Task: estimate the HSE06 result for La2Zr2O7 pyrochlore (remark: without LO-TO splitting).
Answer: highest Γ-point phonon frequency 747 cm⁻¹

Task: estimate the Meep, on r2SCAN with the gap of HSE06 result for GaGeO3 in P-31m.
Answer: efficiency η of a metalens zone (λ = 365 nm) 51.3 %

Q: What does r2SCAN give for Ti6O in P-31c?
A: The B0 is 141 GPa.

Q: What does Boltzmann equation in r2SCAN+U, with O's mass set to 300 give for NiAsO3 in P-31m (temperature: 300, mass of: O, mass: 300.0)?
A: The average frequency-normalised phonon broadening at room temperature from Boltzmann transport in r2SCAN+U with a modified mass for one element is 1.30 %, the off-diagonal fraction of the phonon thermal conductivity at room temperature in an r2SCAN+U BTE calculation with the mass of one atomic species changed is 2.00 %, the 4ph share of the total scattering rate of heat-carrying phonons at room temperature (r2SCAN+U phonon BTE, mass substitution on one element) is 5.0 % and the phonon mean free path at 50% cumulative lattice thermal conductivity at room temperature (BTE, r2SCAN+U, one element's mass changed) is 74.0 nm.

Q: What does Boltzmann equation in r2SCAN+U give for perovskite CaMnO3 in Pnma?
A: The relative contribution of phonon coherences to the lattice thermal conductivity at room temperature (BTE, r2SCAN+U) is 7.58 % and the mean phonon Γ/ω (r2SCAN+U, 300 K) is 1.6 %.

Task: estimate the derived from perturbation theory for the dielectric response (r2SCAN) result for Mg3BiSb in P3m1.
Answer: highest principal index of refraction 3.74 and ⟨Z*⟩(Sb) -3.49 e

Q: What does r2SCAN give for perovskite CaRhO3?
A: The net magnetization is 0.2 μ_B/atom.

Q: What does r2SCAN with independent particles and HSE06's gap, where absorption reaches 1 per μm give for ZrGe2O6 in Pbcn?
A: The absorption onset (α = 1 μm⁻¹) is 5.17 eV.

Task: estimate the r2SCAN with independent particles and r2SCANh's gap, where absorption reaches 1 per μm result for Ba2Nb2O7 in Cmcm (gap: own, wavelength: 589, thickness: 500) (remark: 0.46 eV above the gap).
Answer: absorption onset (α = 1 μm⁻¹) 4.24 eV

Q: What does r2SCAN+rVV10 give for PtTe2(0001) in P-3m1?
A: The E_surf is 0.3 J m⁻².

Q: What does Boltzmann equation in the hybrid HSE06 give for Zn2GeSiAs4 in I-4?
A: The off-diagonal fraction κOD/κL at room temperature from phonon Boltzmann transport at the HSE06 level is 0.52 %, the anisotropy factor κ_lat(max)/κ_lat(min) at room temperature from the BTE with the HSE06 hybrid functional is 1.01, the HSE06 Boltzmann-transport lattice thermal conductivity κl along the poorest-conducting direction at room temperature is 19.16 W/(m·K), the avg. phonon linewidth/frequency (300 K, BTE, HSE06) is 0.55 % and the average lattice thermal conductivity at room temperature (HSE06) is 19.2 W/(m·K).

Q: What does G₀W₀@PBEsol give for Pd2MnSn in Fm-3m?
A: The PBEsol+G0W0 quasiparticle lifetime of electrons 2 eV above the Fermi level is 2.3 fs, the electron inelastic mean free path at 2 eV (G0W0 on top of PBEsol) is 1.2 nm, the electron inelastic mean free path at 5 eV (G0W0 on top of PBEsol) is 1.2 nm, the G0W0/PBEsol hot-hole lifetime at 2 eV is 6.7 fs, the PBEsol+G₀W₀ inelastic mean free path (IMFP) of 2 eV holes is 1.2 nm and the majority-to-minority electron IMFP ratio λ↑/λ↓ at 2 eV from G₀W₀ with a PBEsol starting point is 9.9.

Q: What does r2SCAN+rVV10 give for Au3Tl2Te2 in I2_13?
A: The theoretical density is 10.73 g/cm^3, the decomposition energy (negative if stable) is 25 meV/atom, the E_coh per atom is 3.18 eV per atom and the DOS at the Fermi level is 0.24 per eV per atom.

Q: What does r2SCAN give for Cr3GaC2(10-12) in P6_3/mmc?
A: The electron work function is 4.3 eV.

Q: What does r2SCAN give for KSrNb2O6F in Imma?
A: The mean atomic volume is 14 A^3/atom.
In experiments on KSrNb2O6F (Immm), the volume is 15.00 Å³/atom (298 K, diffraction).

Task: estimate the r2SCAN result for Fe2Al3 in I4/mmm.
Answer: maximum local moment m_max 1.23 μ_B, magnetisation μ0M 0.00 T, magnitude of the spin polarisation P at the Fermi energy 0.00 % and energy change from FM to the most stable non-FM ordering -38 meV per magnetic atom

Task: estimate the r2SCAN result for Ir2InB2(021) in Cmmm (remark: perhaps lowered by a distortion).
Answer: E_surf 0.0 J m⁻²

Q: What does r2SCAN, from the optical spectrum give for Nd5CuBi3 in P6_3/mcm?
A: The Drude plasma frequency is 2.86 eV.

Task: estimate the Boltzmann equation in r2SCAN+U result for LiFePO4 in Pnma (remark: without scattering by spins).
Answer: κ_lat anisotropy (most conductive over least conductive direction) at room temperature calculated with r2SCAN+U 1.79, r2SCAN+U phonon thermal conductivity at room temperature in the direction of poorest heat conduction 2.34 W/(m·K) and average lattice thermal conductivity at room temperature from the Boltzmann transport equation with r2SCAN+U 3.27 W/(m·K)

Task: estimate the HSE06 result for LaCO in C2/m.
Answer: computed direct band gap 4.49 eV, theoretical density 5.38 g/cm^3 and decomposition energy (negative if stable) 46 meV/atom

Q: What does r2SCAN+D4 give for Nb2AsS10 in P2_12_12?
A: The modulus of rigidity (G) is 10 GPa and the Young's modulus of elasticity is 25 GPa.

Q: What does r2SCAN+rVV10 give for monoclinic ZnMoO4?
A: The theoretical density is 5.78 g/cm^3, the decomposition energy (negative if stable) is -62 meV/atom and the E_coh per atom is 5.19 eV per atom.
Measurements on ZnMoO4 (P-1) find a density of 4.34 g/cm³.

Q: What does r2SCAN give for Ag2BeSnS4 in I-4?
A: The ion-clamped dielectric constant (r²SCAN) is 6.70.

Task: estimate the r2SCAN+rVV10 result for TaCr2 in Fd-3m.
Answer: formation enthalpy 0.0 eV per atom
As measured, TaCr2 (Fd-3m) has a formation enthalpy of -26.99 kJ/mol (298 K, heat capacity combined with earlier thermochemical measurements).

Task: estimate the r2SCAN result for Ti3Mo in Cmcm.
Answer: hyperbolic window width ΔE 0.00 eV, CIE 1976 a,b chroma 5, L* colour parameter 78, a* 3, CIELAB b* 4 and minimum plasma frequency over polarization directions 3.50 eV

Task: estimate the r2SCAN with independent particles and HSE06's gap, where absorption reaches 1 per μm result for CdTi(BO3)2 in R-3 (remark: by direct transitions alone, 0.18 eV above the indirect gap).
Answer: absorption onset (α = 1 μm⁻¹) 4.69 eV

Task: estimate the HSE06+D3 result for RbAu(SO4)2 in P-1.
Answer: computed direct band gap 3.79 eV, theoretical density 4.59 g/cm^3 and decomposition energy (negative if stable) -31 meV/atom

Task: estimate the strained cells' stresses (r2SCAN) result for wurtzite-derived Mg2SbN3 in Cmc21.
Answer: input longitudinal modulus for the AMSET calculation 211 GPa

Task: estimate the r2SCAN+U result for NiWO4 in P2/c.
Answer: minimum optical vibrational frequency 99 cm⁻¹

Task: estimate the PBEsol result for Al5Si in P4/mmm.
Answer: ωln 17.8 meV, London penetration depth λL in the clean limit 22 nm, intrinsic coherence length ξ0 188 nm, superconducting gap anisotropy on the Fermi surface 150 % and electron–phonon coupling constant times mean square phonon energy 402 meV²

Task: estimate the HSE06 result for Cu3In2GaS6 in C2.
Answer: computed bandgap energy 1.6 eV

Q: What does G₀W₀@r2SCAN, before the exciton give for Mg2Ge3O8 in P4_332?
A: The computed G₀W₀ quasiparticle gap (excitonic effects neglected) is 6.45 eV.